How well do first-principles methods describe C12H8O3S (P-1)?

Volume: calculated: r2SCAN+rVV10 9.85 Å³/atom | measured: 10.34 Å³/atom (150 K, diffraction)